DFT results

According to HSE06+D3(BJ), In₂Ga₂S₃Se (R3m) ((0001) plane strained biaxially by +2%) has a calculated bandgap energy of 1.30 eV.

At the sX-LDA level, α-GeSe (Pnma) (uniaxial strain ∥ [010]: +1%) shows a calculated smallest valence-to-conduction band gap at the same k-point of 1.177 eV. As measured, unstrained GeSe (Pnma) has a smallest direct gap of 1.15 eV (single crystal, room-temperature absorption).

According to PBEsol, LaCuSnS₃ (P2₁/m) ((001) plane strained biaxially by +1%) has a lattice strain perpendicular to the (001) planes of -1.113 %.

At the MACE-MPA-0+D3(BJ) (machine-learned potential) level, CdHfN₂ (I-42d) shows a K0 of 127 GPa.

According to PBEsol, Be₃Zn₃Te₄Se₂ (P1) (remark: doubtful: it relaxed to a cell whose proportions differ from the given one's by over 8%) has a directionally averaged hole effective mass (harmonic mean) of 0.289 m₀, a GH of 32.36 GPa, a Hill-averaged Young's modulus of 82.13 GPa, an ω_max(Γ) of the simulation cell of 478.5 1/cm, a mixing enthalpy with respect to R3m BeZnTe₂ and R3m BeZnSe₂ of 15.34 meV atom⁻¹ and a νH of 0.269.

According to HSE06, B2 CoHf (Pm-3m) (remark: not the ground state) has a net magnetization of 0.49 μB/atom.

At the PBEsol level, ordered NaSe₀.₇₅S₀.₂₅ (P3m1) shows a formation energy of -0.81 eV atom⁻¹.

At the LDA level, KLiO (F-43m) shows a formation energy of -1.30 eV atom⁻¹.

At the PBEsol level, CaTl₂Br₄ (C2/m) shows a formation energy of -1.45 eV atom⁻¹.

At the LDA level, PbSiP2 (I-42d) (on the lattice of CdSiP2) shows a density of electronic states g(E) within roughly 0.2 eV on either side of the Fermi level of 0.271 states/eV per atom.

At the r2SCAN+D3(BJ) level, Rb2LiTcO4 (I-4) (remark: doubtful) shows a static relative permittivity of 8.5.

At the LDA level, Cu₂HgSnS₂Se₂ (C2) shows a formation energy of -0.33 eV atom⁻¹.